crystal & symmetry & case & functional & mean atomic volume [Å^3/atom] & observed \\
\hline
WPtCu & P4/nmm & - & DFT (r2SCAN) & 14.2 & - \\
CrB & Cmcm & - & CHGNet 0.3.0 (machine-learned potential) & 8.3 & volume 8.55 Å³/atom (diffraction) \\
CdI2-type hafnium disulfide & - & - & PET-MAD-S 1.6+D3(BJ) (machine-learned potential) & 22.4 & - \\
ordered Cs$_2$Si$_{0.5}$Ge$_{0.5}$S$_3$ & Cm & at 4 gigapascals & DFT (r2SCAN) & 29.0 & - \\
ordered Zr$_{0.5}$Ti$_{0.5}$TaNb$_2$Ge$_2$ & I4mm & - & r2SCAN+rVV10 & 17.3 & - \\
HfVC & Pmn2$_1$ & - & PET-OMat-S (machine-learned potential) & 13.7 & - \\
B$_5$N$_4$As & I$\bar{4}$ & - & DFT-PBEsol & 7.2 & - \\
Sr$_2$Li$_2$HfSe$_5$ & C2/m & (001) plane strained biaxially by -1.5% & DFT (r2SCAN) & 24.1 & - \\